Simulation summary

crystal, symmetry, case, observed, method, remark, result
IrGe, No. 186, -, IrGe (Pnma): volume 15.37 Å³/atom (diffraction), r²SCAN, -, volume 21 Å³/atom
Rb₂BaCd₂Se₄, No. 12, -, -, GGA-PBEsol, -, volume 33 Å³/atom
L12 AlCo₃, -, (001) plane strained biaxially by +1.5%, -, PBEsol+SOC, -, net magnetic moment 0.9 μB/atom
zinc(II) sulfide (ZnS), No. 186, uniaxial strain ∥ [11̄00]: +1.5%, "ZnS (sphalerite, F-43m): band gap 3.8 eV (p-type)", HSE, -, calculated band gap 3.3 eV
zirconium oxide (ZrO₂), No. 29, (010) plane strained biaxially by +3%, "unstrained ZrO2 (monoclinic, P21/c): smallest direct gap 5.3 eV (electron energy loss spectroscopy)", HSE, -, "calculated smallest direct gap 5.693 eV; mean in-plane stress, positive in tension 8.548 GPa"
La4GeP2Se, P-1, -, -, r²SCAN, -, density 5.537 g/cm³; mean distance to the nearest neighbour 3.039 Å; lattice constant a 8.656 Å; lattice constant b 8.670 Å; lattice constant c 8.672 Å
La2NiO4, I4/mmm, -, -, HSE, -, formation energy -2.9 eV/atom
ordered ZrSe₀.₅S₀.₅, No. 40, -, -, GGA-PBEsol, -, formation energy -1.4 eV/atom
EuPd₅, No. 191, -, -, GGA-PBEsol, -, density 10.72 g/cm³; mean distance to the nearest neighbour 2.720 Å; lattice constant a 5.287 Å; lattice constant c 4.379 Å; mean distance from the Pd site to its first shell of neighbours 2.660 Å
FePd3B4, Pmm2, spins parallel, -, MS-B86bl, -, largest spin moment on one atom 1.823 μB
La₂ZrN₂Se₂, No. 139, -, -, r²SCAN, -, hole mass (harmonic mean over directions) 0.362 m_e
CdIrF₆, No. 148, -, -, HSE, -, formation energy -1.9 eV/atom
A15 triniobium aluminide, -, -, -, GGA-PBEsol, -, volume 17 Å³/atom
TiWCo₂Si₄, No. 10, -, -, r²SCAN, -, volume 13 Å³/atom
MgGeS3, C2/c, -, -, r²SCAN, -, mean distance from the Ge site to its 4 nearest neighbours 2.228 Å
Na₂SiMoN₄, No. 82, (001) plane strained biaxially by +4.5%, -, PBEsol+DMFT, -, largest lasting moment of a d shell in the paramagnet 0.000 μB; largest instantaneous moment of a d shell 1.653 μB
MnCo₂B₄, No. 71, +−+− spin arrangement, -, DFT-LDA, -, net magnetic moment 0.0 μB/atom
ordered PbS₀.₂₅Se₀.₅Te₀.₂₅, No. 67, -, -, GGA-PBEsol, -, formation energy -0.5 eV/atom
Y₄CuSeS₂, No. 10, -, -, MACE-MPA-0 (machine-learned potential), -, formation energy -1.5 eV/atom
SnPt₂SSe₅, No. 156, +3% biaxial (0001) strain at constant perpendicular cell length, -, rev-vdW-DF2, -, "density of states within about 0.2 eV of the Fermi level 0.177 states/eV per atom; energy relative to the unstrained cell 22.24 meV/atom; mean in-plane stress, positive in tension 5.126 GPa"
ordered W₀.₅Mo₀.₅O₃, No. 160, -, -, HSE, -, volume 14 Å³/atom
calcium carbonate (CaCO₃), No. 155, -, -, HSE, -, calculated band gap 7.0 eV
Rh₃Tl₄, No. 166, -, -, r²SCAN, -, density 13.40 g/cm³; mean distance to the nearest neighbour 2.799 Å; lattice constant a 4.658 Å; lattice constant c 22.28 Å; mean distance from the Tl site to its first shell of neighbours 2.971 Å
Sr2Cu2Al, R-3m, +2.4% biaxial strain in the (0001) plane, -, PET-OMat-S (machine-learned potential), -, volume 31 Å³/atom
ScTaCoSi₂, No. 12, at 2 GPa, -, r²SCAN, -, volume 15 Å³/atom
Co₄NiPt₄Cu, No. 8, -, -, HSE, -, calculated band gap 0.0 eV
LaPtAlO₆, No. 149, -, -, GGA-PBEsol, -, volume 13 Å³/atom
CsRbK2Sr4Bi4, I4mm, -, -, MN15-L, -, mean electron effective mass 0.19 m_e
ordered Hg₀.₅Zn₀.₅Te, No. 186, -, -, WC, doubtful: so small a gap may close between the k-points, calculated band gap 0.0 eV
Li₂GeTe₃, No. 44, -, -, r²SCAN, -, calculated band gap 0.2 eV
MnCo₂Al, No. 225, (001) plane strained biaxially by +0.75%, "unstrained MnCo2Al (Fm-3m): saturation moment per atom 0.99 μB (polycrystal, 5 K, SQUID magnetometry)", r²SCAN, -, net magnetic moment 1.1 μB/atom
W₂MoO₆, No. 162, -, -, HSE, -, formation energy -1.7 eV/atom